Calculated properties

- Bi2SO6 (C2/c): HSE06 hybrid DFT calculated smallest direct gap 4.341 eV, hole mass (harmonic mean over directions) 1.278 m_e
- ZrAuAl (F-43m), +2% biaxial strain in the (001) plane, other dimensions held: HSE12 calculated smallest direct gap 0.920 eV
- Y2O2Te (I4/mmm), -0.8% uniaxial strain parallel to [100]: HSE06 hybrid DFT calculated smallest direct gap 3.021 eV, energy relative to the unstrained cell 0.746 meV/atom, uniaxial stress, positive in tension -1.473 GPa
- HgCdZn2Te4 (P-4m2): mBJ calculated smallest direct gap 1.422 eV
- GeSi5 (I-4m2), -0.8% uniaxial strain along [001]: rev-vdW-DF2 calculated smallest direct gap 0.520 eV
- YGaCO (R-3m), constrained to the ScGaCO lattice: HSE06 hybrid DFT calculated smallest direct gap 2.445 eV
- YScIn2N4 (P4mm): LC-ωPBE calculated smallest direct gap 6.559 eV
- RbMgH2F (P4/mmm), +1.5% uniaxial strain parallel to [110]: r2SCAN+D4+SOC calculated smallest direct gap 4.427 eV
- SrVAsO6 (P312): r2SCAN meta-GGA calculated smallest direct gap 2.073 eV
- LiK3S2 (P-4m2): HSE06 hybrid DFT calculated smallest direct gap 3.495 eV
- MgSc2Se4 spinel: HSE06 hybrid DFT calculated smallest direct gap 2.035 eV [lab value: band gap 2.3 eV (powder, optical absorption)]
- Al3P2Sb (I-4m2), uniaxial [001] strain of +2%, laterally clamped: HSE06 hybrid DFT calculated smallest direct gap 1.874 eV
- α-TeO2 (P41212), -1% biaxial strain in the (110) plane: r2SCAN meta-GGA calculated smallest direct gap 3.476 eV [lab value: unstrained TeO2 (alpha-TeO2 (paratellurite), P41212): smallest direct gap 3.79 eV (powder, diffuse reflectance spectroscopy)]
- BaGeO3 (R-3), under biaxial strain of +1% in the (11-20) plane, other dimensions fixed: HISS calculated smallest direct gap 6.122 eV
- Ga2SeSTe (Cc): HISS calculated smallest direct gap 3.237 eV
- Al7As5Sb2 (R3m), pressure: 3 GPa: HISS calculated smallest direct gap 1.863 eV
- InGaSc4N6 (Cm): DFT (PBEsol) calculated smallest direct gap 1.569 eV
- Li2LaYSe4 (P2/m): HSE06 hybrid DFT calculated smallest direct gap 2.446 eV
- MgInNO (Pmc2_1): HSE06 hybrid DFT calculated smallest direct gap 1.790 eV, hole mass (harmonic mean over directions) 1.446 m_e
- ZrPtS3Te (P3m1): optB88-vdW (remark: doubtful: the gap is so narrow that the bands may be crossed or inverted) calculated smallest direct gap 0.621 eV
- Mg4ZnO5 (I4/mmm): HSE06 hybrid DFT calculated smallest direct gap 5.487 eV
- Sc2InAl2N5 (R-3m): HSE06 hybrid DFT calculated smallest direct gap 2.862 eV
- Cu2GaBTe4 (I-4), +1% uniaxial strain parallel to [100]: B3PW91 calculated smallest direct gap 2.079 eV
- MgHgZn2Se4 (P-4m2), (001) biaxial strain, ε = -3%: HSE06 hybrid DFT calculated smallest direct gap 1.640 eV, energy relative to the unstrained cell 9.191 meV/atom, mean in-plane stress, positive in tension -1.983 GPa
- Y2Ge2O7 (C2/m), (001) biaxial strain, ε = +2%: GW (G0W0 from r2SCAN) calculated smallest direct gap 6.292 eV
- Na2TlSbSe4 (I-42m): DD-RSH-CAM calculated smallest direct gap 2.985 eV
- rock-salt SrSe (Fm-3m), -1.2% biaxial strain in the (001) plane: r2SCAN+D3(BJ) calculated smallest direct gap 3.176 eV [lab value: unstrained SrSe (NaCl structure, Fm-3m): smallest direct gap 4.47 eV (2 K, at X)]
- Au2GaBS4 (I-4): PBEsol+D3(BJ) calculated smallest direct gap 0.783 eV
- BeZnS2 (P-4m2), (001) biaxial strain, ε = -3%: HSE06 hybrid DFT calculated smallest direct gap 4.315 eV
- CaSnSeTe (Pmm2): HSEsol calculated smallest direct gap 0.638 eV
- CaAl2S4 (R-3m): HSE06+D3(BJ) calculated smallest direct gap 2.858 eV, hole mass (harmonic mean over directions) 0.777 m_e, shear modulus (Hill average) 23.40 GPa, Young's modulus (Hill average) 60.14 GPa, elastic constant C11 103.2 GPa, elastic constant C12 42.06 GPa [lab value: CaAl2S4 (Fddd): band gap 4.83 eV (single crystal, 13 K, optical absorption)]
- β-Ga2O3, -1.6% uniaxial strain parallel to [100]: PBE0 calculated smallest direct gap 4.878 eV [lab value: unstrained Ga2O3 (β, C2/m): smallest direct gap 4.9 eV (ARPES)]